compound  symmetry  case  theory  remark  result  experimental value
Sc2AuZnGe2  Pmm2  -  DFT (PBEsol)  -  V/N 17 Å3/atom  -
Pd2Ni6GeSi7  Pm  -1.5% uniaxial strain along [010]  MS2  -  density of states within about 0.4 eV of the Fermi energy 0.281 states/eV per atom  -
Hf2SSe2Te  P3m1, #156  P3m1 order with 30% unlike pairs  DFT (PBEsol)  doubtful: it includes the strain energy of another functional's geometry  ΔH_f -1.3 eV per atom  -
GaIn2Se3  -  2D sheet, -0.5% uniaxial strain along a shortest lattice vector  MACE-MPA-0 (machine-learned potential)  -  energy relative to the unstrained structure 0.146 meV atom⁻¹; σ_2D (uniaxial, tensile positive) -0.269 N/m  -
Sn2PtFe9  Cmmm, #65  +1.2% uniaxial strain along [100]  DFT (PBEsol)  -  total magnetic moment per atom 1.8 Bohr magnetons per atom  -
hcp Ni  P63/mmc  +0.8% uniaxial strain along [1-100]  MACE-MPA-0 (machine-learned potential)  without LO-TO splitting  highest optical phonon frequency at Γ 284 cm⁻¹  -
Nb3Mo3CoAg  R3  +1.5% biaxial strain in the (0001) plane  DFT (PBE)  -  lattice parameter a 7.256 angstrom; lattice parameter c 8.632 angstrom; ρ 9.282 g/cm^3; avg. NN distance r_NN 2.555 angstrom; minimum first-shell distance around Ag 2.840 angstrom; longest Ag–neighbour distance in the first coordination sphere 2.880 angstrom  -
AlSb  F-43m, #216  -  DFT-LDA  -  V/N 28 Å3/atom  volume = 28.86 Å³/atom (diffraction)
Ti2CN  R-3m, #166  +1.6% uniaxial strain along [0001]  DFT (PBEsol)  -  V/N 10 Å3/atom  -
rutile-type NiF2  -  +2% biaxial strain in the (001) plane  DFT (PBEsol)  doubtful  V/N 11 Å3/atom  unstrained NiF2 (P42/mnm): volume = 11.11 Å³/atom (diffraction)
CdI2  -  2D sheet, +1.6% biaxial strain in its plane  PET-MAD-S 1.6+D3(BJ) (machine-learned potential)  -  energy relative to the unstrained structure 2.829 meV atom⁻¹; average in-plane stress (tensile positive) 0.526 N/m  -
SnPtLa  F-43m, #216  on the lattice of ThPtSn  SCAN  -  density of states within about 0.2 eV of the Fermi energy 1.863 states/eV per atom; average band velocity magnitude at E_F 1.729 10⁵ m/s  -
NbTa2TiC4  C2/m, #12  +2% uniaxial strain along [100]  DFT (r2SCAN)  -  V/N 11 Å3/atom  -
B20 CoSi  P213  -  PET-OMat-S (machine-learned potential)  without LO-TO splitting  highest optical phonon frequency at Γ 427 cm⁻¹  highest zone-centre phonon = 423.4 cm⁻¹ (B20 cubic, single crystal, 40 K, inelastic neutron scattering)
GeBi2Te4  -  2D sheet  hybrid DFT (HSE06)  -  E_vac − E_VBM 5.4 eV  -
SnSi5  P3m1, #156  -  DFT (r2SCAN)  -  bulk modulus K 83 GPa  -